Calculated properties

Formula & Space group & System & Functional & Remark & Result & measured \\
\hline
Cs2GeO2Te & Cmc21 & temperature: 300 & Boltzmann equation in PET-MAD, on a structure that the potential relaxed and DFT didn't & - & MLIP-BTE ⟨κ_lat⟩ at 300 K 0.52 W/(m·K); highest principal lattice thermal conductivity at 300 K from the Peierls–Boltzmann equation with a machine-learned force field 0.65 W/(m·K); smallest principal value of the MLIP-based BTE lattice thermal conductivity tensor at 300 K 0.44 W/(m·K); ratio of maximum to minimum directional lattice thermal conductivity at 300 K from the Boltzmann transport equation with a machine learning interatomic potential 1.49; mean lattice contribution to the thermal conductivity at 300 K with all elements monoisotopic (Boltzmann equation, machine-learnt potential) 0.53 W/(m·K); average phonon broadening relative to mode frequency at 300 K from the BTE with a machine-learning force field 5.6 % & - \\
AgCl & Pm-3m & - & DFT-r2SCAN & without LO-TO splitting & highest optical phonon frequency at Γ 71 cm-1 & AgCl (Fm-3m): highest zone-centre phonon = 105 cm⁻¹ (290 K, far-infrared reflection) \\
aluminum diboride & P6/mmm, No. 191 & - & DFT-PBEsol & - & density ρ 3.18 g/cm³; total DOS at the Fermi energy 0.12 per eV per atom & density = 3.19 g/cm³ (hexagonal, X-ray) \\
AlRhO3 & P63/mmc, No. 194 & - & DFT-r2SCAN & - & high-frequency dielectric constant ε∞ (r2SCAN) 5.58 & - \\
Li3BiBr3Cl3 & P31m, No. 157 & - & r2SCAN, of the electrons alone & - & refr. index 1.798; n_max − n_min 0.026 & - \\
BaBeS2 & I-4m2, No. 119 & - & r2SCAN+rVV10 & - & E_f -1.65 eV/atom & - \\
LiPb3 & Pm-3m, No. 221 & - & isotropic Eliashberg theory in PBEsol, with spin-orbit coupling & - & superconducting transition temperature from isotropic Eliashberg theory including spin-orbit coupling 5.9 K & - \\
Rb2SiAs2 & Ibam, No. 72 & - & r2SCAN+rVV10 & - & calculated VBM–CBM gap 1.31 eV & - \\